Calculated properties

At the DFT (PBEsol) level, MnFeCo3Ni3 (space group C2/m) shows a mean atomic volume of 10.6 Å^3/atom. At the GFN1-xTB (tight binding) level, trigonal PbGe14Si (space group P3m1) (pressure: 3 GPa) shows a mean atomic volume of 24.1 Å^3/atom. At the PBE+U level, orthorhombic AgCoTiO4 (space group Pnma) shows a mean atomic volume of 12.2 Å^3/atom. According to rVV10, trigonal Hf4NbS8Te2 (space group P3m1) has a mean atomic volume of 23.7 Å^3/atom. According to hybrid DFT (HSE06), RhTi4Al5 (space group P4/mmm) has a mean atomic volume of 15.5 Å^3/atom. At the DFT (LDA) level, LiVPtHg (space group F-43m) shows a mean atomic volume of 14.5 Å^3/atom. According to DFT (LDA), MnP-type ZrTe (space group Pnma) has a mean atomic volume of 23.5 Å^3/atom. In the lab, it shows a volume of 24.20 Å³/atom (293 K, diffraction). According to r²SCAN-L, trigonal AuSnSb (space group P3m1) has a mean atomic volume of 25.3 Å^3/atom. At the DFT (r2SCAN) level, rhombohedral Al7P5Sb2 (space group R3m) shows a mean atomic volume of 22.8 Å^3/atom. At the DFT (PBEsol) level, orthorhombic CaSc2O4 (space group Pnma) (pressure: 20 GPa) shows a mean atomic volume of 10.3 Å^3/atom. In the lab, CaSc2O4 (Pnma) at ambient pressure shows a volume of 11.80 Å³/atom (diffraction). At the SCAN level, FrKLaAgCl6 (space group F-43m) shows a mean atomic volume of 32.4 Å^3/atom. According to SevenNet-0 (machine-learned potential), orthorhombic BaAg2MnS4 (space group I222) (remark: doubtful: it relaxed to a cell whose proportions differ from the given one's by over 8%) has a mean atomic volume of 23.2 Å^3/atom. At the DFT (PBEsol) level, tetragonal Hf4MnCu (space group P4/mmm) shows a mean atomic volume of 17.7 Å^3/atom. According to DFT (r2SCAN), tetragonal V3NbFe2 (space group P4/mmm) (remark: doubtful) has a mean atomic volume of 13.9 Å^3/atom. At the Stillinger-Weber (force field) level, trigonal CdZn5Se4Te2 (space group P31m) shows a mean atomic volume of 25.5 Å^3/atom. According to r²SCAN+rVV10, monoclinic C8H32B6CrO2 (space group P21/c) (pressure: 6 GPa) (remark: not the ground state; doubtful: the run may have ended in a false, metastable or unconverged electronic or spin state) has a mean atomic volume of 6.4 Å^3/atom. Measurements on C8H32B6CrO2 (P21/c) at ambient pressure find a volume of 8.84 Å³/atom (193 K, diffraction). At the DFT (r2SCAN) level, rhombohedral PbCdSTe (space group R3m) (+3% equibiaxial strain in (0001)) shows a mean atomic volume of 28.0 Å^3/atom. At the PET-OMat-S (machine-learned potential) level, V2Pt3Zn (space group P4/mmm) shows a mean atomic volume of 14.4 Å^3/atom. At the DFT (r2SCAN) level, cubic PdAgZnTl (space group F-43m) shows a mean atomic volume of 17.4 Å^3/atom. At the DFT (r2SCAN) level, monoclinic Ca2La2Pd2CuAg (space group Cm) (pressure: 1.5 GPa) shows a mean atomic volume of 24.6 Å^3/atom. According to DFT (r2SCAN), monoclinic InAl3BN5 (space group Cm) has a mean atomic volume of 10.3 Å^3/atom. At the MACE-MPA-0 (machine-learned potential) level, tetragonal Ti4CrN5 (space group I4/mmm) shows a mean atomic volume of 9.4 Å^3/atom. According to Stillinger-Weber (force field), triclinic ordered CdSe0.5S0.25Te0.25 (space group P1) (P1-ordered, unlike-pair fraction 80%) has a mean atomic volume of 28.4 Å^3/atom. According to HSE06+D3, trigonal GaSF (space group P3m1) (pressure: 0.5 GPa) has a mean atomic volume of 19.2 Å^3/atom. At the DFT (PBEsol) level, rhombohedral Ca4HgPb2 (space group R-3m) shows a mean atomic volume of 31.1 Å^3/atom. According to OFR2, infinite-layer LaNiO2 (pressure: 5 GPa) has a mean atomic volume of 12.4 Å^3/atom. At the DFT (PBEsol) level, tetragonal Pt2Cu3Al5 (space group P4/mmm) (+1.2% [110] uniaxial strain) shows a mean atomic volume of 13.6 Å^3/atom. According to DFT (r2SCAN), tetragonal Sc4BSb2 (space group I4/mmm) (-3% equibiaxial strain in (100)) has a mean atomic volume of 20.9 Å^3/atom. According to DFT (r2SCAN), orthorhombic La4AsPTe2 (space group Pmm2) (-2% equibiaxial strain in (001)) has a mean atomic volume of 30.8 Å^3/atom. At the SCAN level, rhombohedral Hf2V3Os (space group R-3m) shows a mean atomic volume of 15.8 Å^3/atom. At the PET-OMat-S (machine-learned potential) level, rhombohedral Ta7Fe6 (space group R-3m) shows a mean atomic volume of 14.6 Å^3/atom. At the DFT (PBEsol) level, paramontroseite VO2 (space group Pnma) (+2% [001] uniaxial strain) shows a mean atomic volume of 10.5 Å^3/atom. Experiment gives unstrained VO2 (Pnma) a volume of 11.21 Å³/atom (diffraction).